| Formula | Space group | Case | measured | Method | Remark | Result |
|---|---|---|---|---|---|---|
| Al3 As4 In1 (010) surface | Cm, monoclinic | thickness t = 10.2 Å | - | PBEsol | - | valence band maximum below the vacuum level 5.32 eV |
| Al2 Co1 Cu1 | - | (110) slab, thickness of about 10 Å, with substitution of the outermost Al by Sn | - | PBEsol | - | average nearest-neighbor distance 2.461 Å; thickness t measured between outermost atomic centres 9.076 Å; substituent–host nearest-neighbor distance in the film 2.554 Å |
| wurtzite ZnTe (11-20) surface | - | thickness t = 10.7 Å | ZnTe (P63mc): optical gap = 3.13 eV (nanostructure, 1.5 nm, (11-20) face, UV-Vis absorption) | PBEsol | - | computed E_g 1.96 eV |
| calcite CaCO3 | R-3c, rhombohedral | - | formation enthalpy = -1206.9 kJ/mol (calcite, 298 K) | PBEsol+D3 | - | ΔE_f -2.39 eV/atom |
| Al3 Ga2 | C2/m, monoclinic | Zn_Ga, substituted fraction x = 1/12 | - | SevenNet-0 (machine-learned potential) | - | energy of substitution 0.03 eV |
| Ce1 O1 P1 Ru1 (100) surface | P4/nmm, tetragonal | thickness t = 6.0 Å | - | PBEsol | - | net magnetization 0.11 μB per atom |
| B27 TiSi (010) surface | - | thickness t = 7.2 Å | - | LDA (VWN) | - | electronic DOS in a window of about ±0.2 eV centered on the Fermi energy 0.716 states/eV per atom |
| Hf1 Ir1 O8 Ru2 | Pmmm, orthorhombic | neutral Va_O (next to 1 Hf and 2 Ru), 24-atom cell, μ_i = μ_i(pure element) | - | PBEsol | doubtful: it includes the strain energy of another functional's geometry | energy of formation 4.12 eV |
| Bi1 Fe1 O6 Pb1 Ti1 | Imm2, orthorhombic | - | - | PBEsol | - | largest local spin magnetic moment μ_spin 3.862 Bohr magnetons |
| CoIr3Ga12 | Amm2 | - | - | revPBE | - | ΔE_f -0.30 eV/atom |
| Mo2 Nb1 Ta1 W2 (010) surface | Amm2, orthorhombic | thickness t = 4.5 Å | - | PBEsol | - | work function φ 4.63 eV |
| B1 N1 (110) surface | F-43m, cubic | thickness t = 12.8 Å | - | PBE | - | valence band maximum below the vacuum level 6.66 eV |